First-principles data

Crystal & Symmetry & Case & Method & Remark & Result & measured \\
\hline
KGaSnSe4 & I222, No. 23 & - & optB88-vdW & - & formation energy from the elements -0.70 eV atom⁻¹ & - \\
kotoite-type nickel orthoborate & - & - & DFT-PBEsol & - & static εr 10.8 & - \\
Nb2AlC MAX phase & - & - & DFT-PBEsol & - & polycrystalline shear modulus G 122 GPa; tensile modulus (isotropic) 300 GPa; ν_iso 0.229; C11 332 GPa; C12 96.9 GPa; C13 124 GPa & shear modulus 117 GPa, Young's modulus 286 GPa, Poisson's ratio 0.21 \\
cubic perovskite cesium calcium chloride & - & - & DFT-PBEsol & - & formation energy from the elements -2.35 eV atom⁻¹ & - \\
orthorhombic gadolinium aluminate & - & - & HSEsol & - & bulk modulus B0 212 GPa & bulk modulus 191 GPa (orthorhombic perovskite, single crystal, single-crystal XRD) \\
GdIr2 & Fd-3m, No. 227 & - & optB88-vdW & - & formation energy from the elements -0.85 eV atom⁻¹ & formation enthalpy -210 kJ/mol (powder, direct synthesis calorimetry) \\
CaBi2 & Cmcm & - & MS2 & - & longitudinal sound velocity 2.93 km/s; transverse sound velocity 1.60 km/s; Debye characteristic temperature 170 K & Debye temperature 157 K (orthorhombic ZrSi2 type, single crystal, calorimetric, low-temperature specific heat in 500 Oe) \\
hcp hafnium & P6_3/mmc, No. 194 & - & r²SCAN+D4 & - & cell length a 3.194 Å; c lattice constant 5.041 Å & a = 3.206, c = 5.087 Å (hexagonal) \\
α-SnSe & Pnma & - & BLYP & it relaxed far from the starting structure & polycrystalline shear modulus G 3.36 GPa; tensile modulus (isotropic) 8.28 GPa; ν_iso 0.233; C11 1.6 GPa; C12 -0.4 GPa; C13 0.9 GPa & shear modulus 16 GPa (α), Young's modulus 26.4 GPa (ultrasonic pulse echo), Poisson's ratio 0.37 (ultrasonic pulse echo) \\
Laves phase CsBi2 & Fd-3m, No. 227 & - & AM05 & - & cell length a 9.652 Å & a = 9.746 Å (C15) \\
cesium arsenide & P6_3cm, No. 185 & geometry optimized at the r²SCAN+rVV10 level & DD-r²SCANH with spin-orbit coupling & - & computed band-gap energy 0.98 eV & - \\
L12 YPt3 & - & using the r²SCAN-relaxed structure & RPA & - & formation energy from the elements -1.05 eV atom⁻¹ & formation enthalpy -347.6 kJ/mol (direct synthesis calorimetry) \\
cubic thallium(I) iodide & - & - & optB86b-vdW & without LO-TO splitting & maximum zone-center phonon frequency (no LO-TO splitting) 35 cm^-1 & zone-centre TO phonon 52 cm⁻¹ (CsCl type) \\
Pd2ZrIn & Fm-3m & - & MS2 & - & volume 17.6 Å³/atom & - \\
Tm2CdS4 & Fd-3m & - & HSE06+D3 & - & volume 23.7 Å³/atom & - \\
LaNi & Cmcm, No. 63 & - & vdW-DF-cx & - & cell length a 3.790 Å; unit-cell edge length b 10.645 Å; c lattice constant 4.320 Å & a = 3.907, b = 10.81, c = 4.396 Å (on the paper's own axes) \\